First-principles data

Calculations on Sn4CSi3 in Amm2 (+1% (001) biaxial strain) with revTPSS yield a density of states within about 0.2 eV of the Fermi level of 0.112 states/eV per atom. Calculations on Ti4CrMoCo2 in P4/mmm with DFT-PBEsol yield an energy of formation of -0.24 eV/atom. Calculations on Sc2Ni9Ga in P4/mmm with DFT-r2SCAN (remark: doubtful) yield a lowest optical phonon at the zone centre (negative if imaginary) of 103.4 cm⁻¹. Calculations on CdOsF6 in R-3 with DFT-PBEsol yield an energy of formation of -1.79 eV/atom. Calculations on BaCa2Ag2Ga2 in R-3m with PET-OMat-S (machine-learned potential) yield a volume of 28.9 Å³/atom. With r2SCAN+D3(BJ), we obtain for C51H33Cl3O4S4 in P1 (at 2 GPa) (remark: doubtful: the cell isn't fully relaxed) a mean electron mass of 4.79 m_e. Calculations on Nb3Cr5 in Im-3m with DFT-PBEsol yield a density of 8.236 g/cm³, a mean distance to the nearest neighbour of 2.603 Å, a lattice constant a of 6.011 Å and a mean distance from the Nb site to its 8 nearest neighbours of 2.603 Å. Calculations on MoAgCl6 in R-3 (+2% uniaxial strain along [1-100]) with DFT-PBEsol yield a net moment of 0.12 μB/atom. With DSH, we obtain for BaSrGe4O6 in Amm2 a calculated band gap of 2.51 eV. Calculations on Rb2KAu3Sb2 in R-3m (using the Rb2KAg3Sb2 cell parameters) with DFT-PBEsol (remark: doubtful) yield a hole mass (harmonic mean over directions) of 0.522 m_e. Calculations on UIn in P4/mmm with DFT-r2SCAN (remark: doubtful) yield a net moment of 1.10 μB/atom. Calculations on Sr4Pd2Au in R-3m with PET-OMAD-S (machine-learned potential) yield a shear modulus (Hill average) of 16.48 GPa, a Young's modulus (Hill average) of 42.73 GPa, an elastic constant C11 of 55.99 GPa, an elastic constant C12 of 24.73 GPa, an elastic constant C13 of 24.95 GPa and an elastic constant C33 of 53.05 GPa. With r2SCAN+SOC, we obtain for Ba2IrO4 in I4/mmm a volume of 15.4 Å³/atom. Calculations on α-PbO2-type GeO2 (-2% (010) biaxial strain) with MS-B86bl yield a volume of 9.1 Å³/atom. Measurements on unstrained GeO2 (P42/mnm) find a volume of 9.22 Å³/atom (diffraction). With DFT-PBEsol, we obtain for Y2MnIr4As3 in P-4m2 (remark: not the ground state) an energy of formation of -0.68 eV/atom. With v2-sregTM, we obtain for HfPd2In in P4/mmm a density of states within about 0.2 eV of the Fermi level of 0.490 states/eV per atom and a mean Fermi velocity of 4.314 10⁵ m/s. With ωB97X, we obtain for IAtCl2 in P-1 a calculated smallest direct gap of 5.487 eV. With PET-OMat-S (machine-learned potential), we obtain for Ru4O5 in Cmcm a volume of 10.7 Å³/atom. Calculations on ordered GaAs0.5Sb0.5 in Fdd2 (I-42d configuration) with DFT-r2SCAN yield a volume of 25.6 Å³/atom. Calculations on Ruddlesden–Popper Sr3Ti2O7 with vdW-DF2 yield a calculated band gap of 2.00 eV. When it is measured, the band gap is 3.14 eV (powder, UV-visible diffuse reflectance). With DFT-HSE06, we obtain for Pb3Sn2ZnS6 in C2/m a mean electron mass of 0.18 m_e. Calculations on Y4PtTe3 in Cmmm with SevenNet-l3i5 (machine-learned potential) yield a lowest optical phonon at the zone centre (negative if imaginary) of 48.07 cm⁻¹. With r2SCAN+D3(BJ), we obtain for C7H4BrNS in P21 (3 GPa) a hole mass (harmonic mean over directions) of 2.141 m_e. Calculations on FePtO3 in Cmmm with DFT-r2SCAN yield a density of states within about 0.2 eV of the Fermi level of 0.328 states/eV per atom, a spin polarisation near the Fermi level of -49.22 % and a largest spin moment on one atom of 3.752 μB.